Calculated properties

Compound & Symmetry & Case & Theory & Remark & Result & measured \\
\hline
Ag2 Cs3 P2 Rb1 & Pm & - & PBEsol+D3 & - & calculated widest band gap in the vicinity of the Fermi level 0.942 eV; calculated energy gap between occupied and unoccupied states 0.942 eV & - \\
Ag1 In5 Y3 & P31m & H$_{i}^{0}$, 27-atom cell & LDA & - & DOS within ~0.4 eV of E$_{F}$ 0.442 states/eV per atom & - \\
ordered CdS$_{0.75}$Se$_{0.25}$ & Pmmm & - & r²SCAN+D4 & - & calculated electronic band gap 0.34 eV & - \\
B2 P1 Sb1 & R3m & (11$\bar{2}$0)-oriented surface, 5.2 Å film & PET-OMat-S (machine-learned potential) & - & surface energy 1.11 J/m^2 & - \\
La3 Rh8 Sr1 & R3m & - & r²SCAN+SOC & - & DOS within ~0.4 eV of E$_{F}$ 0.769 states/eV per atom & - \\
In3 O2 Y6 & I4/mmm & (101)-oriented surface, 4.6 Å film & r²SCAN+rVV10 & - & DOS within ~0.2 eV of E$_{F}$ 0.526 states/eV per atom & - \\
As1 Ba2 Bi1 Cd1 & Cmc2$_{1}$ & (100)-oriented surface, 9.4 Å film & GGA-PBEsol & - & valence band maximum below the vacuum level 3.31 eV & - \\
Ge1 Ni1 Y1 & Pnma & - & r²SCAN & - & lattice constant a 6.927 angstrom; unit cell dimension b 4.210 angstrom; lattice parameter c 7.255 angstrom & a = 6.9, b = 4.203, c = 7.287 Å (Guinier powder X-ray diffraction, on the paper's own axes) \\
Bi2 Ni1 Zr4 & I4/mcm & (101)-oriented surface, 9.2 Å film & HSE & doubtful: it includes the strain energy of another functional's geometry & surface energy 1.42 J/m^2 & - \\
Ba3 Fe2 Hf1 O9 & P$\bar{3}$m1 & V$_{Ba}^{0}$ (site 2 of 2), 30-atom cell, from the pure elements & optPBE-vdW & doubtful: it includes the strain energy of another functional's geometry & formation energy E$_{f}$ 7.71 eV & - \\
Ta2NbMoSe8 & P-6m2 & Bi substituting for Ta, 16.7% Bi & r²SCAN+rVV10 & - & lattice constant a 3.468 angstrom; lattice parameter c 25.97 angstrom; average distance from the impurity site to the 6 nearest atoms 2.850 angstrom; relative change in mean atomic volume 2.737 % & - \\
In3GaNAs3 & Cm & (010) surface, 10.1 Å film & GGA-PBEsol & - & surface energy 0.44 J/m^2 & - \\
Ba2 Ga3 Pt4 Sb1 & C222 & Ga$_{Ba}^{0}$, 30-atom cell, from the pure elements & rMS-RPBEl & doubtful: it includes the strain energy of another functional's geometry & formation energy E$_{f}$ 2.99 eV & - \\
CsYMnBr6 & P312 & (11-20) surface, 14.0 Å film & HSE & - & maximum local spin moment 4.671 μB & - \\
Hf6 N7 Zr1 & C2/m & Zr$_{Hf}^{0}$ (site 3 of 3), 42-atom cell, from the pure elements & r²SCAN+SOC & doubtful: it includes the strain energy of another functional's geometry & formation energy E$_{f}$ -0.20 eV & - \\
Ag2 Ga1 Ge1 Sr1 & I4mm & (100)-oriented surface, 6.7 Å film & HSE & - & DOS within ~0.2 eV of E$_{F}$ 0.426 states/eV per atom & - \\